DFT results

Within r2SCAN with HSE06 band edges, a selenium vacancy (V_{Se}) in ordered ZnSe0.25S0.75 [#215] (in the growth that favours it most) is found to have an energy of formation for net charge +2 with the electron chemical potential at the VBM of -0.81 eV, an energy of formation for net charge +1 with the electron chemical potential at the VBM of 1.03 eV, an energy of formation for net charge 0 with the electron chemical potential at the VBM of 2.19 eV, an energy of formation for net charge -1 with the electron chemical potential at the VBM of 4.88 eV and an energy of formation for net charge -2 with the electron chemical potential at the VBM of 7.60 eV.

A chlorine-for-oxygen substitution (Cl_{O}) in O3 W1 [#113] (site 4e at 0.24 0.74 0.51) was studied in HSE (remark: further charges may be stable; The perfect crystal gains by a distortion that a defect or a carrier set off in another calculation, so it is probably unstable at 0 K, and these numbers are for the undistorted form), where its donor level (+1/0) above E_v equals 2.47 eV and its donor ionization energy (+1/0) equals 0.01 eV.

When As1 P1 (alloy, Cmce) is measured, the band gap is 0.23 eV (FTIR absorption). Within r2SCAN+rVV10, As1 P1 [#12] is found to have a calculated E_g (direct) of 0.09 eV.

Te vacancy in ScSiTe3 [P-31m] was studied in DD-RSH-CAM, where its transition level (+2/0) above E_v equals 0.57 eV and its transition level (+2/0) below E_c equals 0.82 eV.

The (01-12) surface of Sc4Ir2Cu [R-3m] (ending in Cu over 2 Sc and, on the other side, ending in 2 Sc over 2 Ir) was studied in r²SCAN, where its surface energy γ̄ (mean of top and bottom surfaces) equals 1.38 J/m² and its half the trace of the mean surface stress tensor (tensile positive) equals 2.8 N/m.

The (100) facet of rock-salt NdP (outermost layer NdP, subsurface NdP) was studied in r²SCAN, where its surface energy γ equals 0.74 J/m².

Antisite sulfur on the silicon sublattice (S_{Si}) in HP2-SiS2 [#14] (site 4e at 0.2 0.13 0.66) was studied in r2SCAN with HSE06 band edges, where its E_ZPL (hole capture, initial charge -1) equals 2.34 eV, its lattice reorganization energy λ (h⁺ capture, initial q = -1) equals 1.03 eV, its mean phonon energy E_ph for capture of a hole by the -1 charge state equals 18 meV, its Huang–Rhys factor (lower bound) for hole capture in the -1 charge state equals 56.9, its classical barrier for nonradiative hole capture in charge state -1 equals 0.42 eV and its emission peak energy for radiative hole capture in charge state -1 equals 1.31 eV.

Within HSE, Al on P's site in zinc-blende AlP [F-43m] (remark: further charges may be stable) is found to have a transition level (+4/+1) above E_v of 0.46 eV, a transition level (+4/+1) below E_c of 1.83 eV, a donor level (+1/0) above E_v of 1.16 eV, a donor ionization energy (+1/0) of 1.14 eV, an acceptor ionization energy (0/-1) of 1.52 eV and an acceptor level (0/-1) below E_c of 0.77 eV.